{"formula": "Mo2SSe2Te", "sg": "P3m1", "case": "P3m1 order with 4% unlike pairs", "xc": "r²SCAN+D3(BJ)", "volume per atom [Å³ per atom]": 20.9}
{"formula": "Ga3PSb2", "sg": "P3m1", "case": "in the Ga3AsSb2 lattice", "xc": "PBE", "electronic DOS in a window of about ±0.2 eV centered on the Fermi energy [states/eV per atom]": 0.061}
{"formula": "ThFe2", "sg": "Fd-3m", "case": "P = 6 GPa", "xc": "r²SCAN+rVV10", "volume per atom [Å³ per atom]": 16.2, "experiment": "ThFe2 (I4/mmm) at ambient pressure: volume = 26.69 Å³/atom (diffraction)"}
{"formula": "Nd2NiO4", "sg": "I4/mmm", "case": "P = 3 GPa", "xc": "PBE", "remark": "not the ground state", "magnetic moment per atom [μ_B/atom]": 0.98}
{"formula": "In4BP3Sb2", "sg": "Cm", "xc": "PBEsol", "average nearest-neighbor distance at the 4-coordinate B site [Å]": 2.187}
{"formula": "Sb2GaP3", "sg": "P-6m2", "xc": "MACE-MPA-0 (machine-learned potential)", "elastic stiffness constant C11 [GPa]": 41.75, "elastic stiffness constant C12 [GPa]": 59.01, "elastic stiffness constant C13 [GPa]": 24.98, "elastic stiffness constant C33 [GPa]": 65.00, "elastic stiffness constant C44 [GPa]": 12.57}
{"formula": "Sr3ZrRuO7", "sg": "I4mm", "xc": "r²SCAN", "magnetic moment per atom [μ_B/atom]": 0.18}
{"formula": "GaAlAs2", "sg": "P3m1", "case": "-2.4% biaxial strain in the (0001) plane, other dimensions held", "xc": "GFN1-xTB (tight binding)", "remark": "without LO-TO splitting", "top zone-centre optical mode [1/cm]": 357}
{"formula": "La2Ag17", "sg": "R-3m", "xc": "PBEsol", "bulk modulus [GPa]": 100}
{"formula": "NaAu3Se2", "sg": "P-3m1", "xc": "vdW-DF-cx", "volume per atom [Å³ per atom]": 25.2}
{"formula": "Mg2MnB6", "sg": "C2/m", "xc": "PBEsol", "remark": "doubtful: it includes the strain energy of another functional's geometry", "E_f [eV atom⁻¹]": -0.10}
{"formula": "Sn2C", "sg": "Imma", "xc": "LDA", "electronic DOS in a window of about ±0.2 eV centered on the Fermi energy [states/eV per atom]": 0.387}
{"formula": "alpha-Zr", "sg": "P63/mmc", "case": "+3% biaxial strain in the (10-10) plane, other dimensions held", "xc": "PBE", "softest optical mode frequency at q = 0 (negative if unstable) [1/cm]": 74.73}
{"formula": "CoPS4", "case": "two-dimensional crystal", "xc": "r²SCAN+rVV10", "EA [eV]": 4.90}
{"formula": "La2YAlO6", "sg": "R-3", "xc": "SevenNet-0+D3(BJ) (machine-learned potential)", "elastic stiffness constant C44 [GPa]": 39.66}
{"formula": "D022-TiGa3", "xc": "AM05", "electronic DOS in a window of about ±0.2 eV centered on the Fermi energy [states/eV per atom]": 0.375}